Simulation summary

- TaTiSi4 in C2/m: r²SCAN mean distance from the Ta site to its 14 nearest neighbours 2.846 Å
- MgS3Zn2 in Immm, No. 71: r²SCAN density 4.163 g/cm³, mean distance to the nearest neighbour 2.528 Å, lattice constant a 3.614 Å, lattice constant b 5.123 Å, lattice constant c 10.83 Å, mean distance from the Zn site to its 6 nearest neighbours 2.545 Å
- Cl6K3Sc in R-3, No. 148: HSE calculated smallest direct gap 5.898 eV
- FH2Li3 in P-3m1, No. 164: r2SCAN+D3(BJ)+SOC electron effective mass 0.51 m_e
- BiRuSe in P21/c, No. 14: SCAN hole mass (harmonic mean over directions) 0.564 m_e
- F6PbRb2Zn in Fm-3m, No. 225, under an applied pressure of 5 GPa: vdW-DF calculated band gap 4.28 eV
- S2Se2TeTi in P-1, No. 2, (100) in-plane biaxial strain of +2.4%: rVV10 (remark: without LO-TO splitting) highest zone-center phonon 287 cm-1
- CO2 in R-3m, No. 166, under an applied pressure of 1.5 GPa: MACE-MPA-0+D3(BJ) (machine-learned potential) volume 14.8 Å³/atom [observed: CO2 (Pa-3) at ambient pressure: volume 14.82 Å³/atom (150 K, diffraction)]